{"formula": "WVSi₂", "sg": "Pmm2, #25", "case": "+3.6% biaxial strain in the (010) plane", "xc": "DFT (PBE)", "mean density of states in a window of roughly ±0.2 eV centred on EF [states/eV per atom]": 0.626, "average vF [10⁵ m/s]": 3.445, "E_strained − E_unstrained [meV/atom]": 15.43, "average in-plane stress (tensile positive) [GPa]": 5.160}
{"formula": "titanium orthosilicate", "sg": "P2, #3", "case": "-0.5% biaxial strain in the (001) plane", "xc": "r2SCAN meta-GGA", "remark": "doubtful", "direction-averaged hole mass mh (harmonic mean) [m₀]": 2.204}
{"formula": "Ni₄SiGeO₈", "sg": "F4̄3m, #216", "case": "-1.5% biaxial strain in the (001) plane", "xc": "DFT-LDA", "total magnetic moment per atom [Bohr magnetons per atom]": 0.57}
{"formula": "SnSSe", "case": "ultrathin sheet, +1.2% uniaxial strain along a shortest lattice vector", "xc": "optB88-vdW", "remark": "doubtful", "ionisation energy [eV]": 6.90}
{"formula": "In₂AlN₃", "sg": "I4̄m2, #119", "xc": "PET-OMat-S (machine-learned potential)", "min. optical phonon freq. at Γ (imag. as negative) [cm-1]": 102.9}
{"formula": "rock-salt PbTe", "sg": "Fm-3m", "xc": "HSE03", "calculated lowest direct bandgap [eV]": 0.939, "observed": "smallest direct gap 0.32 eV (rocksalt, 300 K, direct)"}
{"formula": "GeSi₃O₈", "sg": "Cmmm, #65", "case": "-0.8% biaxial strain in the (001) plane", "xc": "DFT (PBEsol)", "V/N [Å^3/atom]": 8.1}
{"formula": "Fe₃ReO₆", "sg": "P2₁/c, #14", "xc": "r2SCAN meta-GGA", "total magnetic moment per atom [Bohr magnetons per atom]": 1.10}
{"formula": "MnZnO2", "sg": "Cm", "xc": "DFT (PBE)", "V/N [Å^3/atom]": 12.9}
{"formula": "MnCu₇Sb₄", "sg": "Amm2, #38", "case": "+2% uniaxial strain along [001], other dimensions held", "xc": "DFT (PBE)", "⟨dNN⟩ [Å]": 2.659, "d_min(Mn–first shell) [Å]": 2.619, "largest Mn–ligand distance in the first coordination shell [Å]": 2.879}
{"formula": "Pt2Mo-type VNi₂", "case": "+1.5% uniaxial strain along [100]", "xc": "DFT (PBEsol)", "a [Å]": 2.535, "lattice constant b [Å]": 3.477, "unit cell dimension c [Å]": 7.519, "density [g cm⁻³]": 8.438, "⟨dNN⟩ [Å]": 2.486, "d_min(V–first shell) [Å]": 2.493, "observed": "VNi2 (Immm): a = 2.559, b = 3.549, c = 7.641 Å (diffraction, on the paper's own axes)"}
{"formula": "In₂Al₂Sb₃As", "sg": "R3m, #160", "case": "on the lattice of Ga2Al2Sb3As", "xc": "PBE+D3", "calculated E_gap [eV]": 0.00}
{"formula": "ScPb₂NbO₆", "sg": "Amm2, #38", "xc": "r2SCAN meta-GGA", "calculated lowest direct bandgap [eV]": 3.221, "observed": "ScPb2NbO6 (alloy, Pm-3m): band gap 3.2 eV (optical absorption edge)"}
{"formula": "PdPtSi", "sg": "P6̄2m, #189", "xc": "DFT-LDA", "mean density of states in a window of roughly ±0.2 eV centred on EF [states/eV per atom]": 0.182}
{"formula": "Ti₃C₂Si", "sg": "P6₃/mmc, #194", "case": "+0.5% uniaxial strain along [1-100]", "xc": "PET-OMat-S (machine-learned potential)", "E_strained − E_unstrained [meV/atom]": 0.280, "uniaxial stress (tension positive) [GPa]": 1.461}
{"formula": "Pt₂Co₃Si₁₀", "sg": "R3̄m, #166", "xc": "r2SCAN meta-GGA", "mean density of states in a window of roughly ±0.4 eV centred on EF [states/eV per atom]": 0.217}
{"formula": "hafnium oxide", "case": "ultrathin sheet, -1.2% biaxial strain in its plane", "xc": "HSEsol", "ionisation energy [eV]": 9.23}
{"formula": "ScNbSi", "sg": "Fmmm, #69", "xc": "r2SCAN meta-GGA", "mean density of states in a window of roughly ±0.2 eV centred on EF [states/eV per atom]": 0.466}
{"formula": "Mo₃WS₈", "sg": "Pmm2, #25", "case": "-1.6% biaxial strain in the (010) plane", "xc": "PBE+D3(BJ)", "largest Mo–ligand distance in the first coordination shell [Å]": 2.395, "strain component in the direction normal to (010) [%]": 0.544}
{"formula": "TaNbCN", "sg": "P3m1, #156", "xc": "DFT (PBEsol)", "V/N [Å^3/atom]": 10.9}
{"formula": "Zn₃CO", "sg": "R32, #155", "xc": "rev-vdW-DF2", "formation energy from the elements [eV/atom]": -0.18}
{"formula": "InGaSeS", "sg": "P3m1, #156", "case": "at 1 GPa", "xc": "PBE+D3(BJ)", "V/N [Å^3/atom]": 24.6}
{"formula": "CuAu-ordered Ga₂AsSb", "sg": "P4̄m2, #115", "xc": "r2SCAN+D3(BJ)", "formation energy from the elements [eV/atom]": -0.29}
{"formula": "In₄GaP₂Sb₃", "sg": "R3m, #160", "case": "+2.4% uniaxial strain along [0001], other dimensions held", "xc": "PBE+D3(BJ)", "E_strained − E_unstrained [meV/atom]": 5.135, "uniaxial stress (tension positive) [GPa]": 2.197}
{"formula": "CsBiRe2O8", "sg": "P-3m1", "case": "+1.5% biaxial strain in the (0001) plane", "xc": "DFT (PBEsol)", "V/N [Å^3/atom]": 22.0}
{"formula": "Cu₂AuIn", "sg": "F4̄3m, #216", "case": "at 8 GPa", "xc": "DFT (PBEsol)", "min. optical phonon freq. at Γ (imag. as negative) [cm-1]": 120.3}
{"formula": "BaSrHfSnO₆", "sg": "F4̄3m, #216", "xc": "r2SCAN meta-GGA", "density [g cm⁻³]": 7.334, "⟨dNN⟩ [Å]": 2.227, "a [Å]": 8.242, "mean Sn-site bond distance (CN = 6) [Å]": 2.054}
{"formula": "body-centered cubic aluminum", "xc": "SCAN", "V/N [Å^3/atom]": 16.7, "observed": "Al (Fm-3m): volume 16.60 Å³/atom (diffraction)"}
{"formula": "CsRbGa₆", "sg": "Cm, #8", "xc": "revPBE", "remark": "doubtful: the k-points may have missed a band edge, or a crossing of bands", "calculated E_gap [eV]": 0.30}
{"formula": "L10 NiPt", "xc": "r2SCAN meta-GGA", "remark": "doubtful", "largest local spin magnetic moment μ_spin [μB]": 0.930, "observed": "Ni0.5Pt0.5 (alloy, Fm-3m): ordered moment 0.28 μB (for Ni, magnetic diffuse neutron scattering)"}
{"formula": "PZT 50/50", "sg": "R3m, #160", "xc": "DFT-LDA", "calculated lowest direct bandgap [eV]": 2.678}
{"formula": "Y2Pd8GaAl", "sg": "Cmmm", "xc": "r2SCAN meta-GGA", "remark": "doubtful: it includes the strain energy of another functional's geometry", "formation energy from the elements [eV/atom]": -0.83}